At the PBE+D3(BJ) level, Se4 Sn1 Zr1 in P2/m (biaxially strained by -1.5% in the (100) plane) shows a lattice parameter a of 6.067 angstrom, a b-axis lattice constant of 3.713 angstrom, a c of 6.610 angstrom, a theoretical density of 5.867 g/cm^3, an average nearest-neighbor distance of 2.689 angstrom and a min. Se–1NN distance of 2.679 angstrom.
According to DFT-PBEsol, B1 Mo1 in I4<sub>1</sub>/amd ([110] axis strained uniaxially by +2%) has a lattice parameter a of 3.131 angstrom, a c of 16.80 angstrom, a theoretical density of 8.609 g/cm^3, an average nearest-neighbor distance of 2.085 angstrom, a min. Mo–1NN distance of 2.296 angstrom and a maximum distance from Mo to its first-shell neighbors of 2.478 angstrom. Measurements on unstrained B1 Mo1 (B1 Mo1 type, I41/amd) find a = 3.11 Å. Measurements on unstrained B1 Mo1 (α, tetragonal, I41/amd) find a density of 8.77 g/cm³.
At the DFT-PBEsol level, Cr1 Hf3 Mo2 N6 in P3m1 (remark: not the ground state) shows a lattice parameter a of 2.957 angstrom, a c of 16.72 angstrom, a theoretical density of 11.33 g/cm^3, an average nearest-neighbor distance of 2.180 angstrom, a min. Hf–1NN distance of 2.216 angstrom and a maximum distance from Hf to its first-shell neighbors of 2.269 angstrom.
At the DFT-r2SCAN level, O6 Pb2 Ta1 Ti1 in P4/mmm shows a lattice parameter a of 4.003 angstrom, a c of 8.027 angstrom, a theoretical density of 9.541 g/cm^3 and an average nearest-neighbor distance of 2.143 angstrom.
At the DFT-PBE level, Al4 Co1 Cu2 Ir1 in Cmm2 ([010] axis strained uniaxially by +2.25%) shows a lattice parameter a of 5.046 angstrom, a b-axis lattice constant of 8.216 angstrom, a c of 5.128 angstrom, a theoretical density of 7.593 g/cm^3, an average nearest-neighbor distance of 2.532 angstrom and a min. Co–1NN distance of 2.542 angstrom.
According to DFT-PBE, Bi2 Ge1 S2 Te2 in I-4m2 (at p = 8 GPa) has a lattice parameter a of 5.763 angstrom, a c of 10.57 angstrom, a theoretical density of 7.662 g/cm^3, an average nearest-neighbor distance of 2.731 angstrom, a min. Bi–1NN distance of 2.740 angstrom and a maximum distance from Bi to its first-shell neighbors of 3.166 angstrom.
At the DFT-PBE level, O5 Ta2 in Pmm2 shows a lattice parameter a of 3.866 angstrom, a b-axis lattice constant of 7.416 angstrom, a c of 6.231 angstrom, a theoretical density of 8.215 g/cm^3, an average nearest-neighbor distance of 1.949 angstrom and a min. Ta–1NN distance of 1.929 angstrom. As measured, O5 Ta2 (phase not stated) has a density of 8.2 g/cm³ (printed as specific gravity).
According to DFT-r2SCAN, Al2 Co1 Rh1 in P4/mmm has a lattice parameter a of 2.920 angstrom, a c of 5.772 angstrom, a theoretical density of 7.279 g/cm^3 and an average nearest-neighbor distance of 2.497 angstrom.
At the DFT-PBE level, C3 Hf2 V1 in C2/m ([010] axis strained uniaxially by +1%) shows a lattice parameter a of 13.83 angstrom, a b-axis lattice constant of 3.215 angstrom, a c of 6.347 angstrom, a theoretical density of 10.73 g/cm^3, an average nearest-neighbor distance of 2.192 angstrom and a min. V–1NN distance of 2.118 angstrom.
According to DFT-r2SCAN, ordered Si<sub>0.875</sub>Ge<sub>0.125</sub> in Cm has a lattice parameter a of 14.37 angstrom, a b-axis lattice constant of 3.847 angstrom, a c of 6.662 angstrom, a theoretical density of 2.740 g/cm^3, an average nearest-neighbor distance of 2.355 angstrom and a conventional-cell β of 117.6 deg.
At the PBE+D3(BJ) level, CdTeMoO6 in P-421m (+1% biaxial strain in the (001) plane) shows a lattice parameter a of 5.351 angstrom, a c of 9.018 angstrom, a theoretical density of 5.556 g/cm^3, an average nearest-neighbor distance of 1.876 angstrom, a min. Mo–1NN distance of 1.723 angstrom and a maximum distance from Mo to its first-shell neighbors of 1.873 angstrom. Experimentally, unstrained CdTeMoO6 (tetragonal, P-421m) has a density of 5.682 g/cm³ (calculated from X-ray cell). Experimentally, unstrained CdTeMoO6 (P-421m) has a = 5.284, c = 9.059 Å (powder X-ray diffraction).
At the DFT-PBE level, PbCaSn2O6 in P4/mmm (at 8 GPa) shows a lattice parameter a of 4.029 angstrom, a c of 8.062 angstrom, a theoretical density of 7.367 g/cm^3, an average nearest-neighbor distance of 2.173 angstrom, a min. Sn–1NN distance of 1.996 angstrom and a maximum distance from Sn to its first-shell neighbors of 2.035 angstrom.